First-principles data

moganite (SiO2) was studied in DFT (r2SCAN), where its lattice constant a equals 13.81 Å, its lattice parameter b equals 4.858 Å, its cell length c equals 8.723 Å, its density equals 2.629 g/cc, its mean nearest-neighbor separation equals 1.612 Å and its cell angle beta (conventional cell) equals 128.9 deg. As measured, SiO2 (amorphous, fused quartz fiber) has a density of 2.2 g/cm³.
Within PBE+D3(BJ), monoclinic SnPt2Se6 in #12 is found to have a lattice constant a of 12.23 Å, a lattice parameter b of 3.816 Å, a cell length c of 8.347 Å, a density of 8.418 g/cc, a mean nearest-neighbor separation of 2.545 Å and a cell angle beta (conventional cell) of 95.63 deg.
Ga substituting for Cd (site 4 of 4) in Cd4HgTe5 in Cm (1 in 12) was studied in DFT (PBE), where its lattice constant a equals 8.131 Å, its lattice parameter b equals 4.694 Å, its cell length c equals 19.24 Å, its ⟨d⟩ from the doped site to its 4 NNs equals 2.800 Å and its ΔV_atom/V_atom equals 0.006 %.
A fluorine-on-nitrogen substitution (FN) (next to 6 W) in hexagonal W3MoN4 in #187 (1/12 substitution) was studied in DFT (r2SCAN), where its lattice constant a equals 5.737 Å, its cell length c equals 2.940 Å, its ⟨d⟩ from the doped site to its 6 NNs equals 2.386 Å and its ΔV_atom/V_atom equals 2.390 %.
CsIO3 in R3m was studied in DFT (r2SCAN), where its lattice constant a equals 6.631 Å and its cell length c equals 8.115 Å. In experiments on it, a = 6.605 Å.
Br substituting for I in KI in Pm-3m (1 in 16) was studied in DFT (PBEsol), where its lattice constant a equals 4.211 Å, its ⟨d⟩ from the doped site to its 8 NNs equals 3.582 Å and its ΔV_atom/V_atom equals -1.113 %.
Within DFT (r2SCAN), a mercury-on-aluminum substitution (HgAl) (site 3 of 3) in tetragonal ZrAl3 (4.17% Hg substitution) is found to have a lattice constant a of 4.020 Å, a cell length c of 17.24 Å, a ⟨d⟩ from the doped site to its 12 NNs of 2.950 Å and a ΔV_atom/V_atom of 1.248 %.
Within PBE+D3(BJ), Ge substituting for Sn in 1T-SnSe2 in P-3m1 (1 in 9) is found to have a lattice constant a of 3.822 Å, a cell length c of 5.983 Å, a ⟨d⟩ from the doped site to its 6 NNs of 2.617 Å and a ΔV_atom/V_atom of -1.190 %.
Within DFT (PBEsol), tetragonal Ga3NSb2 in #119 is found to have a lattice constant a of 3.907 Å, a cell length c of 17.07 Å, a density of 5.949 g/cc, a mean nearest-neighbor separation of 2.348 Å and a shortest interatomic distance of 2.131 Å.
hexagonal WSeTe in #186 was studied in r2SCAN+D3(BJ), where its lattice constant a equals 3.414 Å and its cell length c equals 13.57 Å.
An antimony-on-lead substitution (SbPb) in orthorhombic Pb2ZrTiO6 in #25 (1/8 substitution) was studied in DFT (PBEsol), where its lattice constant a equals 4.017 Å, its lattice parameter b equals 7.986 Å, its cell length c equals 4.237 Å, its ⟨d⟩ from the doped site to its 8 NNs equals 2.582 Å and its ΔV_atom/V_atom equals 0.042 %.
A nitrogen-on-oxygen substitution (NO) (next to 2 Al and 2 In) in rhombohedral InAlO3 in #155 (1/24 substitution) was studied in DFT (PBEsol), where its lattice constant a equals 5.194 Å, its cell length c equals 13.61 Å, its ⟨d⟩ from the doped site to its 4 NNs equals 2.050 Å and its ΔV_atom/V_atom equals 0.488 %.
Within DFT (PBEsol), Ge substituting for P (site 3 of 7) in Ga4Al4P7As in P3m1 (14.3% Ge) is found to have a lattice constant a of 3.865 Å, a cell length c of 25.89 Å, a ⟨d⟩ from the doped site to its 4 NNs of 2.485 Å and a ΔV_atom/V_atom of 1.625 %.
Within DFT (PBEsol), a carbon-on-nitrogen substitution (CN) (site 2 of 4) in orthorhombic YSc2N3 in #47 (1/12 substitution) is found to have a lattice constant a of 3.266 Å, a lattice parameter b of 4.607 Å, a cell length c of 9.843 Å, a ⟨d⟩ from the doped site to its 6 NNs of 2.352 Å and a ΔV_atom/V_atom of 0.825 %.
A copper-on-lead substitution (CuPb) in B1 PbTe (1/16 substitution) was studied in DFT (PBE), where its lattice constant a equals 6.548 Å, its ⟨d⟩ from the doped site to its 6 NNs equals 3.051 Å and its ΔV_atom/V_atom equals -0.960 %.
Ni substituting for Si in Hf2Zr2Si4Se3S in Cm (1 in 16) was studied in DFT (PBE), where its lattice constant a equals 7.198 Å, its lattice parameter b equals 7.194 Å, its cell length c equals 9.124 Å, its ⟨d⟩ from the doped site to its 8 NNs equals 2.656 Å and its ΔV_atom/V_atom equals -0.096 %.
tetragonal MnFeSe2 in #115 was studied in rev-vdW-DF2, where its lattice constant a equals 3.543 Å, its cell length c equals 5.769 Å, its density equals 6.161 g/cc, its mean nearest-neighbor separation equals 2.373 Å and its mean spacing of neighbouring layers equals 5.769 Å.
cubic CaF2 in #225 was studied in DFT (PBE), where its lattice constant a equals 5.516 Å, its density equals 3.090 g/cc, its mean nearest-neighbor separation equals 2.388 Å and its average bond length from Ca to its 8 closest atoms equals 2.388 Å. In the lab, CaF2 (Fm-3m) shows a = 5.45 Å and a density of 3.2 g/cm³ (fluorite).
Within DFT (PBEsol), an iron-on-palladium substitution (FePd) in tetragonal PdCoSi4 in #123 (1/4 substitution) is found to have a lattice constant a of 3.794 Å, a cell length c of 5.674 Å, a ⟨d⟩ from the doped site to its 8 NNs of 2.336 Å and a ΔV_atom/V_atom of -2.581 %.
Al4BAs4Sb in P1 was studied in DFT (PBEsol), where its lattice constant a equals 3.924 Å, its lattice parameter b equals 5.637 Å and its cell length c equals 10.52 Å.
Within DFT (PBEsol), hcp Pd in #194 is found to have a lattice constant a of 2.725 Å, a cell length c of 4.566 Å, a density of 12.04 g/cc, a mean nearest-neighbor separation of 2.725 Å and a shortest interatomic distance of 2.725 Å. In the lab, Pd (Fm-3m) shows a density of 12.02 g/cm³ (wrought metal).
Within DFT (PBEsol), a gallium-on-zinc substitution (GaZn) (site 3 of 3) in trigonal MgZnO2 in #156 (16.7% Ga substitution) is found to have a lattice constant a of 3.287 Å, a cell length c of 15.40 Å, a ⟨d⟩ from the doped site to its 4 NNs of 1.975 Å and a ΔV_atom/V_atom of 1.267 %.
monoclinic Sn2Si3C2Ge3 in #8 was studied in DFT (r2SCAN), where its lattice constant a equals 6.509 Å, its lattice parameter b equals 3.758 Å and its cell length c equals 15.85 Å.
Within PBE+D3(BJ), Zr3TaTe8 in P2/m is found to have a lattice constant a of 6.528 Å, a lattice parameter b of 3.805 Å, a cell length c of 13.16 Å, a density of 7.497 g/cc, a mean nearest-neighbor separation of 2.844 Å and a cell angle beta (conventional cell) of 90.07 deg.
orthorhombic AgCu2Sn in #31 was studied in DFT (PBEsol), where its lattice constant a equals 4.431 Å, its lattice parameter b equals 5.030 Å, its cell length c equals 5.508 Å, its density equals 9.567 g/cc, its mean nearest-neighbor separation equals 2.701 Å and its shortest interatomic distance equals 2.677 Å.
A strontium-on-barium substitution (SrBa) in tetragonal Ba2LaCu3O6 in #123 (1/4 substitution) was studied in DFT (PBEsol), where its lattice constant a equals 3.878 Å, its cell length c equals 11.86 Å, its ⟨d⟩ from the doped site to its 8 NNs equals 2.752 Å and its ΔV_atom/V_atom equals -1.597 %.
Within DFT (PBEsol), InAl3N3As in P3m1 (under +3% of biaxial strain in the (0001) plane (on the ordered crystal's own axes)) is found to have a lattice constant a of 3.481 Å and a cell length c of 11.25 Å.
A (110) film of NiAl (about 8 Å thick) was studied in DFT (PBEsol), where its lattice constant a equals 2.863 Å, its lattice parameter b equals 4.049 Å, its mean nearest-neighbor separation equals 2.430 Å and its out-of-plane distance between the outermost atoms equals 6.217 Å.
Within DFT (PBE), a sulfur-on-arsenic substitution (SAs) in tetragonal InAs in #119 (doped with 25% sulfur and biaxially strained by -1% in the (001) plane) is found to have a lattice constant a of 4.322 Å, a cell length c of 6.361 Å, a ⟨d⟩ from the doped site to its 4 NNs of 2.681 Å and a ΔV_atom/V_atom of 1.413 %.
Within DFT (r2SCAN), a gallium-on-silicon substitution (GaSi) in orthorhombic Na2CdSiO4 in #20 (1/4 substitution) is found to have a lattice constant a of 7.845 Å, a lattice parameter b of 8.145 Å, a cell length c of 7.174 Å, a ⟨d⟩ from the doped site to its 4 NNs of 1.845 Å and a ΔV_atom/V_atom of 1.358 %.
Within DFT (PBEsol), an ultrathin sheet of BN is found to have a lattice constant a of 2.505 Å, a mean nearest-neighbor separation of 1.446 Å, an out-of-plane distance between the outermost atoms of 0.000 Å and an average bond length from B to its 3 closest atoms of 1.446 Å.
Within DFT (PBEsol), a carbon-on-nitrogen substitution (CN) (site 1 of 2) in beta-Si3N4 (1/16 substitution) is found to have a lattice constant a of 7.648 Å, a cell length c of 2.929 Å, a ⟨d⟩ from the doped site to its 3 NNs of 1.803 Å and a ΔV_atom/V_atom of 1.310 %.